Computed values

With DFT (PBEsol), we obtain for 4H-SiC [P63mc, #186] an a-axis lattice constant of 3.083 Å, a length of lattice vector c of 10.10 Å, a mass per unit volume of 3.204 g/cm³, an average nearest-neighbour interatomic distance of 1.888 Å, a shortest center-to-vertex distance in the Si coordination polyhedron of 1.887 Å and a longest Si–X distance (X = first-shell neighbor) of 1.898 Å. As measured, it has a = 3.079, c = 10.073 Å (4H) and a density of 3.16 g/cm³ (4H).
Calculations on hcp Ru [P63/mmc] with DFT (r2SCAN) yield an a-axis lattice constant of 2.709 Å, a length of lattice vector c of 4.264 Å, a mass per unit volume of 12.39 g/cm³ and an average nearest-neighbour interatomic distance of 2.644 Å. When it is measured, a = 2.704, c = 4.282 Å (hcp, 298 K) and the density is 12.2 g/cm³ (hcp, 293 K).
With DFT (PBEsol), we obtain for KLaTe2 [R-3m, #166] an a-axis lattice constant of 4.639 Å, a length of lattice vector c of 24.17 Å, a mass per unit volume of 4.791 g/cm³, an average nearest-neighbour interatomic distance of 3.281 Å, a shortest center-to-vertex distance in the K coordination polyhedron of 3.509 Å and a longest K–X distance (X = first-shell neighbor) of 3.509 Å. In the lab, KLaTe2 (R-3m) shows a = 4.666 Å (single crystal, single-crystal X-ray diffraction).
Calculations on BaPdNiAs2 [I-4m2, #119] ((110) biaxial strain, ε = +1%) with DFT (PBEsol) yield an a-axis lattice constant of 4.267 Å, a length of lattice vector c of 11.35 Å, a mass per unit volume of 7.271 g/cm³, an average nearest-neighbour interatomic distance of 2.634 Å, a shortest center-to-vertex distance in the As coordination polyhedron of 2.438 Å and a longest As–X distance (X = first-shell neighbor) of 2.438 Å.
Calculations on SrCo2Si2O8 [C2, #5] with PBE+U yield an a-axis lattice constant of 9.163 Å, a lattice constant b of 5.278 Å, a length of lattice vector c of 7.921 Å and an angle β between the conventional lattice vectors a and c of 92.10 degrees.
Calculations on Zn6MnO8 [Fm-3m] with DFT (LDA) yield an a-axis lattice constant of 8.369 Å, a mass per unit volume of 6.517 g/cm³ and an average nearest-neighbour interatomic distance of 1.996 Å.
With DFT (PBEsol), we obtain for sinoite (Si2N2O) ((001) biaxial strain, ε = -2.4%) an a-axis lattice constant of 8.716 Å, a lattice constant b of 5.388 Å, a length of lattice vector c of 4.888 Å, a mass per unit volume of 2.899 g/cm³, an average nearest-neighbour interatomic distance of 1.663 Å and a shortest center-to-vertex distance in the O coordination polyhedron of 1.625 Å. Measurements on Si2N2O (Cmc21) find a = 8.871, b = 5.491, c = 4.85 Å (diffraction, on the paper's own axes). Measurements on unstrained Si2N2O (sinoite, Cmc21) find a density of 2.84 g/cm³.
Calculations on LuScO3 [P3m1, #156] with DFT (PBE) yield an a-axis lattice constant of 3.484 Å, a length of lattice vector c of 5.715 Å, a mass per unit volume of 7.404 g/cm³ and an average nearest-neighbour interatomic distance of 2.159 Å.
Calculations on Ba2BiTaO6 [R-3, #148] with DFT (PBE) yield an a-axis lattice constant of 6.154 Å, a length of lattice vector c of 14.87 Å, a mass per unit volume of 7.771 g/cm³, an average nearest-neighbour interatomic distance of 2.198 Å, a shortest center-to-vertex distance in the Ba coordination polyhedron of 2.756 Å and a longest Ba–X distance (X = first-shell neighbor) of 2.756 Å.
With DFT (PBE), we obtain for VN [P63mc, #186] ((0001) biaxial strain, ε = +1.5%) an a-axis lattice constant of 3.051 Å, a length of lattice vector c of 5.404 Å, a mass per unit volume of 4.951 g/cm³, an average nearest-neighbour interatomic distance of 1.869 Å, a shortest center-to-vertex distance in the V coordination polyhedron of 1.869 Å and a longest V–X distance (X = first-shell neighbor) of 1.948 Å. Experiment gives unstrained VN (rocksalt, Fm-3m) a density of 6.04 g/cm³ (X-ray density).
With DFT (r2SCAN), we obtain for CdMnSe2 [Pm, #6] ((100) biaxial strain, ε = +3%) an a-axis lattice constant of 7.171 Å, a lattice constant b of 4.386 Å, a length of lattice vector c of 7.565 Å, a mass per unit volume of 4.844 g/cm³, an average nearest-neighbour interatomic distance of 2.586 Å and a shortest center-to-vertex distance in the Cd coordination polyhedron of 2.651 Å.
With DFT (r2SCAN), we obtain for AgCrS2 [R3m, #160] an a-axis lattice constant of 3.528 Å, a length of lattice vector c of 20.36 Å, a mass per unit volume of 5.085 g/cm³, an average nearest-neighbour interatomic distance of 2.408 Å, a shortest center-to-vertex distance in the Cr coordination polyhedron of 2.389 Å and a longest Cr–X distance (X = first-shell neighbor) of 2.445 Å. Experiment gives it a = 3.488, c = 20.414 Å (4 K, diffraction).
With DFT (PBEsol), we obtain for Cd3PSb [P3m1, #156] (under 2 GPa pressure) an a-axis lattice constant of 4.277 Å, a length of lattice vector c of 7.222 Å, a mass per unit volume of 7.112 g/cm³, an average nearest-neighbour interatomic distance of 2.734 Å and a mean first-shell distance ⟨R⟩ for the Cd site of 2.824 Å.
With DFT (PBE), we obtain for ordered Mg0.25Cd0.75Se0.5Te0.5 [P3m1, #156] an a-axis lattice constant of 4.507 Å, a length of lattice vector c of 14.68 Å, a mass per unit volume of 4.981 g/cm³ and an average nearest-neighbour interatomic distance of 2.737 Å.
With DFT (r2SCAN), we obtain for Nb4CN3 [Cmmm, #65] an a-axis lattice constant of 6.279 Å, a lattice constant b of 8.869 Å, a length of lattice vector c of 3.135 Å, a mass per unit volume of 8.097 g/cm³, an average nearest-neighbour interatomic distance of 2.182 Å and a shortest center-to-vertex distance in the Nb coordination polyhedron of 2.138 Å.
With PBE+D3(BJ), we obtain for ordered W0.5Mo0.5S1.5Se0.5 [P3m1, #156] ((0001) biaxial strain, ε = -0.8%) an a-axis lattice constant of 3.157 Å, a length of lattice vector c of 12.29 Å, a mass per unit volume of 7.124 g/cm³, an average nearest-neighbour interatomic distance of 2.421 Å, a shortest center-to-vertex distance in the Se coordination polyhedron of 2.523 Å and a longest Se–X distance (X = first-shell neighbor) of 2.523 Å.
With rVV10, we obtain for ordered SnGeTe2.25S0.75 [P1, #1] (-3% [100] uniaxial strain) an a-axis lattice constant of 7.538 Å, a lattice constant b of 8.091 Å, a length of lattice vector c of 10.78 Å, a mass per unit volume of 5.206 g/cm³, an average nearest-neighbour interatomic distance of 2.573 Å and a shortest center-to-vertex distance in the S coordination polyhedron of 2.275 Å.
With DFT (PBEsol), we obtain for Mn3Al [I4/mmm, #139] ((001) biaxial strain, ε = -2%) an a-axis lattice constant of 3.677 Å, a length of lattice vector c of 7.012 Å, a mass per unit volume of 6.720 g/cm³, an average nearest-neighbour interatomic distance of 2.540 Å, a shortest center-to-vertex distance in the Al coordination polyhedron of 2.540 Å and a longest Al–X distance (X = first-shell neighbor) of 2.600 Å.
With PBE+D3(BJ), we obtain for Sn3ZnO4 [Pmm2, #25] ((001) biaxial strain, ε = -0.75%) an a-axis lattice constant of 3.789 Å, a lattice constant b of 7.715 Å, a length of lattice vector c of 4.697 Å, a mass per unit volume of 5.872 g/cm³, an average nearest-neighbour interatomic distance of 2.119 Å and a shortest center-to-vertex distance in the O coordination polyhedron of 1.992 Å.
Calculations on InGa2Al3Sb6 [P31m, #157] (-2.4% [0001] uniaxial strain) with DFT (PBE) yield an a-axis lattice constant of 7.701 Å, a length of lattice vector c of 7.106 Å, a mass per unit volume of 4.849 g/cm³, an average nearest-neighbour interatomic distance of 2.682 Å, a shortest center-to-vertex distance in the In coordination polyhedron of 2.822 Å and a longest In–X distance (X = first-shell neighbor) of 2.834 Å.
Calculations on AlBN2 [P-3m1, #164] (under 8 GPa pressure) with rev-vdW-DF2 yield an a-axis lattice constant of 2.849 Å, a length of lattice vector c of 11.91 Å, a mass per unit volume of 2.610 g/cm³, an average nearest-neighbour interatomic distance of 1.645 Å and a ⟨dNN⟩ (Al site, 3-fold coordination) of 1.645 Å.
With DFT (r2SCAN), we obtain for ordered PtPdGe0.5Si0.5 [Cm, #8] (-1.2% [010] uniaxial strain) an a-axis lattice constant of 7.301 Å, a lattice constant b of 3.908 Å, a length of lattice vector c of 13.49 Å, a mass per unit volume of 12.23 g/cm³, an average nearest-neighbour interatomic distance of 2.457 Å and a shortest center-to-vertex distance in the Pd coordination polyhedron of 2.431 Å.
With DFT (PBE), we obtain for Nd2Pr2Cr2As5 [P-3m1, #164] an a-axis lattice constant of 4.227 Å and a length of lattice vector c of 17.64 Å.
With DFT (PBE), we obtain for Ruddlesden–Popper LiLaTiO4 ((001) biaxial strain, ε = -2.25%) an a-axis lattice constant of 3.683 Å, a length of lattice vector c of 12.79 Å, a mass per unit volume of 4.935 g/cm³, an average nearest-neighbour interatomic distance of 2.039 Å, a shortest center-to-vertex distance in the La coordination polyhedron of 2.405 Å and a longest La–X distance (X = first-shell neighbor) of 2.661 Å. When unstrained LiLaTiO4 (Ruddlesden-Popper type, P4/nmm) is measured, a = 3.772, c = 12.083 Å.